Computed values

Experimentally, Ta2SrBa3O9 (P63/mmc) has a volume of 16.34 Å³/atom (diffraction). PBEsol predicts that Ta2SrBa3O9 (No. 164) has a volume of 15 Å³/atom. PBEsol gives the (11-20) surface plane of Fe5Si (No. 164) (t_film = 5.9 Å) a surface energy of 2.7 J/m2. PBEsol predicts that IrRuTaMg (No. 216) has a bulk modulus of 233 GPa. r2SCAN+rVV10 gives a Zn substitutional on Cu (Zn_Cu) in Cu4PtTa (No. 216) (site fraction 1/16) a density of states within about 0.4 eV of the Fermi level of 0.395 states/eV per atom. r2SCAN gives a Sn substitutional on Ga (Sn_Ga) in GaCsS3 (No. 14) (site fraction 1/8) a lattice constant a of 7.607 Å, a lattice constant b of 12.79 Å, a lattice constant c of 6.527 Å, a mean distance from the doped site to its 4 nearest neighbours of 2.577 Å and a change in volume per atom of 2.137 %. rev-vdW-DF2 predicts that a neutral S monovacancy (V_S) (site 6 of 6) in ZnCd7S6Se2 (No. 156) (48-atom supercell) has a calculated widest gap near the Fermi level of 0.759 eV and a calculated gap between filled and empty levels of 0.759 eV. PBEsol predicts that the (010) surface plane of TiZrHf2N4 (No. 12) (t_film = 6.3 Å) has a work function of 3.3 eV. BLYP gives Sn2YCa (No. 123) a formation energy of -0.6 eV/atom.